Computed values

LDA gives RuPd2NiGe2 (P-4m2) (+1.5% strain applied along the [001] axis) a calculated band gap Eg of 0.00 eV.
HSE06 predicts that monoclinic AlNbO4 (C2/m) has a calculated band gap Eg of 5.12 eV.
r2SCAN+D4 predicts that CdBeSSe (Pmn21) has a calculated band gap Eg of 2.48 eV.
HSE12s predicts that LiBiF4 (I41/amd) has a calculated band gap Eg of 6.31 eV.
HSE06 gives Lu2SbO2 (I4/mmm) a calculated band gap Eg of 0.00 eV.
WC predicts that LiH (R3m) has a calculated band gap Eg of 3.06 eV.
HSE06 predicts that GeSe2 (I-42d) (fixed GeS2 cell) has a calculated band gap Eg of 1.66 eV. Measurements on unstrained GeSe2 (amorphous) find an optical gap of 2.2 eV (optical absorption).
r²SCAN predicts that SrLaAu2P2 (P-3m1) has a calculated band gap Eg of 0.00 eV.
HSE06 predicts that hcp Rh (P63/mmc) (at 12 GPa) has a calculated band gap Eg of 0.00 eV. In the lab, Rh (Fm-3m) at ambient pressure shows a band gap of 0 eV (a metal, no gap).
HISS+SOC predicts that kesterite-type Cu2ZnSnSe4 (4.5 GPa) has a calculated band gap Eg of 1.24 eV. In the lab, Cu2ZnSnSe4 (tetragonal, I-4) at ambient pressure shows a band gap of 1.0 eV.
WC predicts that Mg5ZnO6 (P-6m2) (under biaxial strain of -1% in the (11-20) plane) has a calculated band gap Eg of 2.70 eV.
PBEsol+DMFT predicts that Sr2Zn3NiSi4N2 (C222) has a calculated band gap Eg of 0.00 eV.
sX-LDA gives MgC2 (P42/mnm) (under biaxial strain of +0.8% in the (110) plane) a calculated band gap Eg of 3.45 eV.
r2SCAN-L predicts that BeMgCd2TeSe3 (Cm) has a calculated band gap Eg of 1.53 eV.
DD-r2SCANH predicts that ordered Mg0.75Hg0.25O (C2/m) has a calculated band gap Eg of 3.10 eV.
evGW0@PBEsol predicts that Hf3SnO8 (I-42m) has a calculated band gap Eg of 5.59 eV.
DD-PBE0 predicts that Al2TeSe4 (I4/m) has a calculated band gap Eg of 2.13 eV.
LAK predicts that AlSiP (R3m) (under biaxial strain of +1.5% in the (11-20) plane) has a calculated band gap Eg of 1.63 eV.
HISS+SOC predicts that Sn3Si6C (Cm) has a calculated band gap Eg of 0.70 eV.
PBEsol predicts that BeCu2SiS4 (I-42m) has a calculated band gap Eg of 1.44 eV.
HSE06 predicts that TiVC (P21/m) has a calculated band gap Eg of 0.00 eV.
optB86b-vdW gives ordered In0.8Ga0.2P0.4Sb0.6 (R3m) (under biaxial strain of +2% in the (0001) plane) a calculated band gap Eg of 0.00 eV.
HSE12 gives ZrGe (Cmcm) (under biaxial strain of +3% in the (001) plane) a calculated band gap Eg of 0.00 eV. Experiment gives unstrained ZrGe (Pnma) a band gap of 0 eV (metallic, no gap).
rMS-RPBEl predicts that ZnHfN2 (P3m1) (+3% strain applied along the [0001] axis) has a calculated band gap Eg of 2.26 eV.
r2SCAN+SOC gives BaMgAg2 (R-3m) a calculated band gap Eg of 0.00 eV.
optB88-vdW gives LuRuZn2 (I4/mmm) a calculated band gap Eg of 0.00 eV.
HSE06 predicts that perovskite GdScO3 (+2% strain applied along the [100] axis) has a calculated band gap Eg of 6.04 eV.
HSE06 gives BaBS3 (P1) a calculated band gap Eg of 2.51 eV.
PBE0-1/3 predicts that hexagonal CrSi2 (-1.2% strain applied along the [0001] axis) has a calculated band gap Eg of 2.74 eV. When unstrained CrSi2 (P6222) is measured, the band gap is 0.3 eV (approximate).
PBEsol+DMFT gives TiRuAl2 (F-43m) a calculated band gap Eg of 0.45 eV.
AM05 predicts that Ti6ZnTe2 (P-62m) has a calculated band gap Eg of 0.00 eV.
HSE06 gives BaLaNO (Cm) a calculated band gap Eg of 1.95 eV.